Calculations on Ta3Ru2Al (P4/mmm) with PBEsol yield a bulk modulus B0 of 201 GPa.

Calculations on wurtzite boron phosphide with PET-OMAD-S (machine-learned potential) yield a bulk modulus B0 of 162 GPa. Experimentally, BP (F-43m) has a bulk modulus of 172 GPa.

With PBEsol, we obtain for ZrCu2In (Fm-3m) a bulk modulus B0 of 133 GPa.

With PBEsol, we obtain for Ag2CuRu (P3m1, no. 156) a bulk modulus B0 of 170 GPa.

With r2SCAN, we obtain for W2MoN3 (P-6m2) a bulk modulus B0 of 373 GPa.

With PET-OMAD-S (machine-learned potential), we obtain for CuAg3Br4 (Pm-3m) a bulk modulus B0 of 56 GPa.

Calculations on CaGaGeH (P3m1, no. 156) with PBEsol yield a bulk modulus B0 of 56 GPa.

With PBEsol, we obtain for NaTlSe2 (R-3m, no. 166) a bulk modulus B0 of 37 GPa.

Calculations on Ba (Im-3m) with PBE yield a bulk modulus B0 of 9 GPa. Measurements on it find a bulk modulus of 9.6 GPa (bcc).

Calculations on wurtzite magnesium selenide with PBEsol yield a bulk modulus B0 of 48 GPa. Experimentally, MgSe (Fm-3m) has a bulk modulus of 62.8 GPa (powder, energy-dispersive X-ray diffraction under pressure).

With SevenNet-0 (machine-learned potential), we obtain for HfTaVC2 (R3m, no. 160) a bulk modulus B0 of 238 GPa.

Calculations on B2 RuGa (Pm-3m) with PBE yield a bulk modulus B0 of 204 GPa.